DFT results

Formula & Symmetry & Case & Theory & Volume [Å³/atom] & measured \\
\hline
Y5ZrN6 & C2/m & - & r2SCAN meta-GGA & 14.1 & - \\
Cs2MgZnAs2 & P-4m2 & - & r²SCAN+rVV10 & 28.7 & - \\
Ir3Sn12H & P1 & non-spin-polarized & r2SCAN meta-GGA & 22.3 & - \\
MoTc2Al & Fm-3m & - & r2SCAN meta-GGA & 14.5 & - \\
Ca2Pd2Ga & C2/c & - & r2SCAN meta-GGA & 21.3 & - \\
Zn3W3O8 & R-3m & - & r2SCAN meta-GGA & 11.1 & - \\
PdBi3 & Cmce & no spin & r2SCAN meta-GGA & 27.1 & - \\
CsHS4 & P1 & - & r²SCAN+rVV10 & 25.7 & - \\
Cu3SbSe4 & I-42m & - & r²SCAN+rVV10 & 22.3 & volume 22.59 Å³/atom (diffraction) \\
Mn15Si17O48 & P1 & - & r²SCAN+U & 11.6 & - \\
Cu16AuB15S32 & P-4 & - & r²SCANh & 14.4 & - \\
MgPtO2(OH)2 & P21/c & - & r2SCAN meta-GGA & 8.4 & - \\
Zn28PdO30 & P31m & - & r2SCAN meta-GGA & 11.7 & - \\
LiMgFeCr2VO8 & P-1 & - & r2SCAN meta-GGA & 10.2 & - \\
Ni3Si2 & R-3m & - & r2SCAN meta-GGA & 12.0 & - \\
Ta4O5 & Cmmm & - & r2SCAN meta-GGA & 12.2 & - \\
RbZnAlF6 & Imma & - & r²SCAN+rVV10 & 13.8 & - \\
BaY5Sb2Te4 & P4/mmm & - & r2SCAN meta-GGA & 31.6 & - \\
NiCuZn2 & Fm-3m & - & r2SCAN meta-GGA & 12.0 & - \\
BaNiO2 & Cmcm & - & r²SCAN+rVV10 & 15.4 & volume 15.58 Å³/atom (diffraction) \\
La4Y26HgN30 & P4/mmm & - & r2SCAN meta-GGA & 16.1 & - \\
LuZrSn & P4/nmm & - & r2SCAN meta-GGA & 25.2 & - \\
KTb3Ni8As8 & P4/mmm & - & r2SCAN meta-GGA & 16.9 & - \\
Ni9Rh2O13 & C2/m & - & r2SCAN meta-GGA & 9.8 & - \\
Rb2La4O4Te3 & I4/mmm & - & r2SCAN meta-GGA & 25.9 & - \\
Mg3ZnSe4 & I-42m & - & r²SCAN+rVV10 & 25.1 & - \\
Ho2Pt & I4/mcm & - & r2SCAN meta-GGA & 24.8 & - \\
Zr & Fm-3m & - & r2SCAN meta-GGA & 23.3 & Zr (Im-3m): volume 23.72 Å³/atom (diffraction) \\
CsTa3TeSe2S3 & Amm2 & - & r2SCAN meta-GGA & 28.6 & - \\
Ca2LaZn2Si2O8(AsO4) & I41/acd & - & r2SCAN meta-GGA & 11.8 & - \\
LuFe2SiC & Cmcm & - & r2SCAN meta-GGA & 13.0 & - \\
Be31ZnC16 & I-43m & - & r2SCAN meta-GGA & 6.9 & - \\